r2SCAN0 gives cubic BaF2 in Fm-3m a calculated smallest direct gap of 10.03 eV. Measurements on it find a smallest direct gap of 11.0 eV (fluorite, single crystal, Γ15-Γ1 interband transition, above exciton peak, reflection spectra).
LDA (VWN) gives the aluminum nitride AlN (-0.75% uniaxial strain along [11-20]) a calculated smallest direct gap of 4.246 eV. As measured, unstrained AlN (P63mc) has a band gap of 6.1 eV (direct).
HSEsol predicts that C40 CrSi2 in #180 has a calculated smallest direct gap of 1.588 eV. As measured, it has a smallest direct gap of 0.67 eV (optical absorption).
B3LYP predicts that ScAgSe2 in P-3m1 (+0.75% biaxial strain in the (0001) plane) has a calculated smallest direct gap of 2.253 eV.
r2SCAN predicts that α-GeTe in #160 has a calculated smallest direct gap of 0.839 eV.
PBEsol predicts that half-Heusler VFeSb has a calculated smallest direct gap of 0.976 eV.
r2SCAN predicts that CaAl2Si2-type BaCd2As2 has a calculated smallest direct gap of 0.784 eV. In the lab, it shows a band gap of 0.73 eV (powder, photoluminescence).
GW (G0W0@PBE) predicts that zinc-blende InP in F-43m (-0.75% uniaxial strain along [001]) has a calculated smallest direct gap of 1.270 eV. Experiment gives unstrained InP (zincblende, F-43m) a band gap of 1.42 eV (0 K).
PBE gives SiC in P3m1 (+1.5% biaxial strain in the (0001) plane) a calculated smallest direct gap of 2.415 eV. As measured, unstrained SiC (cubic, F-43m) has a smallest direct gap of 6.0 eV (300 K).
HSEsol gives ScInN2 in P-4m2 a calculated smallest direct gap of 2.977 eV.
GW (G0W0@PBE) gives the aluminum arsenide AlAs (-2.25% biaxial strain in the (001) plane, other dimensions held) a calculated smallest direct gap of 3.345 eV. In experiments on unstrained AlAs (zincblende, F-43m), the smallest direct gap is 3.14 eV (300 K, transmission).
HSE06@PBE predicts that SrGaSnH in P3m1 has a calculated smallest direct gap of 1.248 eV.